crystal & symmetry & system & method & result & measured \\
\hline
BaAg$_{2}$SiS$_{2}$Te$_{2}$ & C2, no. 5 & ε$_{biax}$ = +0.8% in the (001) plane & hybrid DFT (HSE06) & lattice constant a 9.976 Å; b-axis length 8.461 Å; unit-cell parameter c 7.135 Å; ρ$_{calc}$ 5.120 g/cm³; mean NN distance 2.499 Å; minimum first-shell distance around Si 2.115 Å & - \\
cubic perovskite barium zirconate & - & - & DFT (r2SCAN) & average volume per atom 14.9 A^3/atom & volume 14.73 Å³/atom (diffraction) \\
LiCuGa$_{2}$Se$_{4}$ & I$\bar{4}$2m, no. 121 & +0.5% uniaxial strain parallel to [100] & DFT (r2SCAN) & strain energy E$_{s}$ 0.076 meV per atom; stress along the uniaxial loading direction (positive for tension) 0.219 GPa & - \\
Cs$_{2}$SeF$_{2}$Br$_{3}$Cl & Fmm2, no. 42 & - & PET-MAD-S 1.6 (machine-learned potential) & ΔH$_{f}$ -1.61 eV per atom & - \\
K$_{2}$AcLuSe$_{4}$ & P2/m, no. 10 & - & DSH & computed min. direct gap 3.759 eV & - \\
La$_{2}$HfZrO$_{7}$ & Cm, no. 8 & - & hybrid DFT (HSE06) & computed E$_{g}$ 5.63 eV & - \\
Mg$_{2}$PbSiSb$_{4}$ & I$\bar{4}$, no. 82 & - & hybrid DFT (HSE06) & computed E$_{g}$ 0.67 eV & - \\
V3Al & P4/mmm & -2.4% biaxial strain in the (100) plane & DFT-PBEsol & average volume per atom 13.2 A^3/atom & - \\
WTaGeSi$_{3}$ & Amm2, no. 38 & - & DFT-PBEsol & speed of sound (longitudinal, polycrystalline) 6.458 km/s; aggregate shear-wave velocity V$_{S}$ 4.039 km/s; Debye characteristic temperature from elastic data 546.6 K & - \\
Cd1 Ge1 Na2 S3 Se1 & Cm & - & DFT-PBEsol & static dielectric constant 14.6 & - \\
Y$_{2}$In$_{2}$AlN$_{5}$ & R$\bar{3}$m, no. 166 & - & HISS & computed E$_{g}$ 3.07 eV & - \\
Ti$_{4}$Ta$_{4}$SiGe$_{3}$ & Amm2, no. 38 & +2.4% equibiaxial strain in (100), other strain components zero & DFT (r2SCAN) & frequency of the lowest Γ-point optical mode (negative values denote imaginary frequencies) -46.29 cm⁻¹ & - \\